Experimentally, Zr2Ni (I4/mcm) has a bulk modulus of 119 GPa (CuAl2 (C16) type, extrapolated to 0 K). BEEF-vdW predicts that C16 Zr2Ni (I4/mcm) has a K0 of 118 GPa.
In the lab, FeGeO6H6 (tetragonal stottite, P42/n) shows a bulk modulus of 78.4 GPa (single crystal, 300 K, high-pressure single-crystal X-ray diffraction). PBE+D3 predicts that FeGeO₆H₆ (P1, #1) (remark: D3 may have made this false) has a K0 of 85 GPa.
OFR2 predicts that half-Heusler TiCoSb (F-43m) has a K0 of 156 GPa.
When RhSb3 (Im-3) is measured, the bulk modulus is 95 GPa (skutterudite, powder, 298 K, Birch fit below 10 GPa, B0' fixed at 6, high-pressure XRD). vdW-DF2 predicts that RhSb3 (Im-3) has a K0 of 64 GPa.
r²SCAN+U, Reuss's bound, as under hydrostatic pressure gives trippkeite (copper(II) metaarsenite) a K0 of 33 GPa.
Experiment gives ZrB12 (Fm-3m) a bulk modulus of 234 GPa (from elastic constants measured at low temperature). r²SCAN0 gives zirconium dodecaboride (Fm3̄m, #225) a K0 of 249 GPa.
In the lab, Ag (Fm-3m) shows a bulk modulus of 103.6 GPa (fcc, 298 K). r²SCAN gives Ag (Fm-3m) a K0 of 103 GPa.
In the lab, Na2S (Fm-3m) shows a bulk modulus of 49.4 GPa (antifluorite, isothermal, literature value used as model input). PBEsol, Reuss's bound at 300 K, on the crystal relaxed again in that gives antifluorite sodium sulfide a K0 of 27 GPa.